DFT results

Task: estimate the HSE06+D3 result for a sheet of HgTeCl (#2) (4 ML).
Answer: calculated lowest direct band-gap energy E_dir 1.545 eV

Task: estimate the PBEsol result for Bi substituting for Te (next to 1 Ag and 3 Mn) in NaAgMnTe2 (P3m1) (1 in 12) (remark: not the ground state).
Answer: calculated energy separation between the highest filled and lowest empty states 0.000 eV

Task: estimate the MACE-MPA-0 (machine-learned potential) result for a (100)-oriented surface of CdNaPS4 (#82) (9.6-Å-thick slab).
Answer: surface energy per unit area 0.22 J/m^2

Task: estimate the SevenNet-0 (machine-learned potential) result for the (100) surface of CaRh2GeP (I4mm) (8.0 Å film).
Answer: surface energy per unit area 1.01 J/m^2

Task: estimate the PET-OMat-S (machine-learned potential) result for the (110) surface of Hf3Se4 (C2/m) (13.7 Å film).
Answer: surface energy per unit area 0.69 J/m^2

Task: estimate the HSE06 result for the (11-20) surface of MgYCuP2 (P3m1) (12.0 Å film).
Answer: ionisation energy 4.26 eV

Q: What does SCAN+rVV10 give for Al3CuCo3Ru (#99)?
A: The density of states within about 0.4 eV of the Fermi energy is 0.547 states/eV per atom, the spin polarization near EF is -35.95 % and the largest local magnetic moment (spin contribution) is 1.917 μ_B.

Task: estimate the mBEEF result for a (010)-oriented surface of Zn3Au2 (#43) (13.2-Å-thick slab).
Answer: E_vac − EF 4.64 eV

Q: What does PBEsol give for a (010)-oriented surface of BiNa2Fr (#59) (7.6-Å-thick slab)?
A: The calculated band gap is 0.22 eV.

Task: estimate the DD-RSH-CAM result for F substituting for S in K2MoO3S (P-1) (1 in 4) (remark: doubtful).
Answer: calculated widest DOS gap near the Fermi level EF 4.334 eV

Q: What does r2SCAN+SOC give for Zn3Au4Ti (#123)?
A: The density of states within about 0.4 eV of the Fermi energy is 0.456 states/eV per atom.

Q: What does PBEsol give for Al6BAs7 (#160)?
A: The calculated widest DOS gap near the Fermi level EF is 0.337 eV and the calculated energy separation between the highest filled and lowest empty states is 0.337 eV.

Task: estimate the PBEsol result for InCe2Ge2 (#127).
Answer: transverse acoustic velocity vT in polycrystalline form 2.410 km/s and Debye temperature (elastic) 278.8 K

Task: estimate the HSE06 result for a (101)-oriented surface of K2SCl4Br2 (#87) (11.3-Å-thick slab).
Answer: calculated band gap 2.79 eV

Task: estimate the r2SCAN+D3(BJ) result for CuInSe2 (C2).
Answer: Voigt–Reuss–Hill shear modulus 15.47 GPa, Young's modulus E in the Hill approximation 39.46 GPa and Poisson's ratio (Voigt–Reuss–Hill average) 0.276
Measurements on CuInSe2 (I-42d) find a shear modulus of 21.81 GPa (polycrystal, 295 K, from pulse-echo speeds of sound) and a Poisson's ratio of 0.35 (polycrystal, 295 K, from pulse-echo speeds of sound). Measurements on CuInSe2 (chalcopyrite, I-42d) find a Young's modulus of 68.8 GPa (ultrasound).

Q: What does r2SCAN give for InRhNbLi (#216)?
A: The calculated band gap is 0.74 eV.

Task: estimate the r2SCAN result for a (100)-oriented surface of RhTi2Si2 (#127) (9.1-Å-thick slab).
Answer: surface energy per unit area 2.35 J/m^2

Q: What does HSE06 give for ordered GaP0.75As0.25 (#6)?
A: The calculated widest DOS gap near the Fermi level EF is 1.190 eV and the calculated energy separation between the highest filled and lowest empty states is 1.190 eV.
As measured, GaP0.75As0.25 (alloy, F-43m) has a band gap of 2.12 eV (300 K, indirect, single-crystal epitaxial film, optical measurement).

Q: What does mTASK give for Ni2CoRu (#166)?
A: The density of states within about 0.2 eV of the Fermi energy is 1.123 states/eV per atom, the Fermi-surface average of vF is 3.404 10⁵ m/s, the spin polarization near EF is -45.40 % and the largest local magnetic moment (spin contribution) is 2.103 μ_B.

Task: estimate the HSEsol result for Cd2MgCaBa2P2As2 (#8).
Answer: calculated band gap 1.29 eV

Q: What does r2SCAN give for the (11-20) surface of IrCo2Ni (P-6m2) (3.9 Å film)?
A: The net spin moment is 1.50 μB/atom.

Task: estimate the PET-OMat-S (machine-learned potential) result for a Ru-on-Rh substitution (Ru_Rh) (next to 8 Ti) in Rh2MoTi3 (#164) (1-in-12 replacement).
Answer: substitutional energy 0.30 eV

Q: What does r2SCAN+SOC give for a Ta-on-Nb substitution (Ta_Nb) (site 1 of 2) in TiNb2Hf4C7 (#44) (1-in-4 replacement)?
A: The density of states within about 0.4 eV of the Fermi energy is 0.230 states/eV per atom.

Task: estimate the r2SCAN+SOC result for a neutral V vacancy (site 3 of 3) in V5Ga2C3 (R-3m) (40-atom cell, from the pure elements) (remark: doubtful: it includes the strain energy of another functional's geometry).
Answer: defect formation enthalpy ΔHf 3.04 eV